Calculated properties

Compound	Symmetry	Case	Theory	Remark	Result	experiment
nevskite (bismuth monoselenide)	-	-	PBE+D3(BJ)	-	average volume per atom 29.0 Å3/atom	BiSe (Fm-3m): volume = 26.87 Å³/atom (diffraction)
tetragonal Sr2Zn3As2O2	I4/mmm, no. 139	-	DFT-PBEsol	-	average volume per atom 17.1 Å3/atom	-
monoclinic Ag3MnAs2O8	C2/c, no. 15	-	PBE+U	-	heat of formation -1.31 eV per atom	-
cubic yttrium hexaboride	Pm-3m, no. 221	-	MACE-MPA-0 (machine-learned potential)	-	average volume per atom 9.9 Å3/atom	-
rhombohedral MgZn2O3	R3, no. 146	under 5 GPa pressure	DFT-PBEsol	-	average volume per atom 11.5 Å3/atom	-
orthorhombic MgSb2O5	Cmcm, no. 63	-	MACE-MPA-0 (machine-learned potential)	-	average volume per atom 14.4 Å3/atom	-
trigonal Al7GaN8	P3m1, no. 156	-	DFT-PBEsol	-	average volume per atom 10.6 Å3/atom	-
monoclinic Ge4SSe2Te	Pm, no. 6	ε_[100] = +1.2%, uniaxial	rev-vdW-DF2	-	average volume per atom 24.2 Å3/atom	-
B2O3	R-3c	-	PBE0@PBE	-	calculated minimum direct band gap 7.640 eV	-
monoclinic Pb4Zn2SeTe5	Pm, no. 6	-	HSE06@PBE	-	calculated bandgap 0.94 eV	-
cubic perovskite strontium cobaltite	Pm-3m, no. 221	magnetic moments reversed on every other (110) plane	AM05	-	calculated bandgap 0.00 eV	-
rhombohedral Ga4Al3P7	R3m, no. 160	-	DFT-PBE	-	lattice parameter along the a axis 3.893 Å; length of lattice vector c 66.73 Å; volumetric mass density 3.279 g/cm3; mean NN distance 2.382 Å; smallest first-neighbour distance of gallium 2.383 Å; distance from Ga to its farthest first-shell neighbor 2.391 Å	-
InTe	R3m	-	optB88-vdW	doubtful: the gap is so narrow that the bands may be crossed or inverted	calculated bandgap 0.09 eV	InTe (I4/mcm): band gap = 0.22 eV (polycrystal, optical absorption)
fluorite-type barium chloride	-	-	PBE+D3(BJ)	-	lowest zone-centre optic mode frequency (negative when imaginary) 126.3 1/cm; mean electronic dielectric constant ε_∞ 2.946; mean long-wavelength refractive index 1.716; optical anisotropy Δn (n_e − n_o) 0.000	BaCl2 (α, Pnma): refractive index = 1.736
rhombohedral Mn2FeTe3	R32, no. 155	under biaxial strain of -2.25% in the (0001) plane, other dimensions fixed	DFT-PBEsol	-	net magnetization 1.53 μB per atom	-
tetragonal HfZr2VN4	P4mm, no. 99	-	MACE-MPA-0 (machine-learned potential)	-	heat of formation -1.55 eV per atom	-
monoclinic HfSnTe4	P2/m, no. 10	-	MACE-MPA-0 (machine-learned potential)	doubtful: it includes the strain energy of another functional's geometry	heat of formation -0.48 eV per atom	-
PbIn2O4	Ama2	-	MS2	doubtful: it includes the strain energy of another functional's geometry	heat of formation -1.29 eV per atom	-
GeSe	-	sheet, -0.8% uniaxial strain in its plane, at right angles to a shortest lattice vector	LAK	doubtful	harmonic mean of the directional hole effective masses 1.549 m0	-
Ca3VCAs2	P-6m2	-	DFT-r2SCAN	-	net magnetization 0.34 μB per atom	-
monoclinic ZrMoSi4	P2, no. 3	-	DFT-r2SCAN	-	average volume per atom 14.8 Å3/atom	-
monoclinic Na4AuCuP2	C2/m, no. 12	(100) plane strained biaxially by +1.5%	DFT-PBE	doubtful	conduction-band effective mass 0.24 m0	-
orthorhombic CsHClF	Ima2, no. 46	-	DFT (LDA)	doubtful: it includes the strain energy of another functional's geometry	heat of formation -2.00 eV per atom	-
gray tin (tin)	-	-	DFT-PBEsol	-	bulk modulus B 42 GPa	bulk modulus = 42.5 GPa (semiconducting form)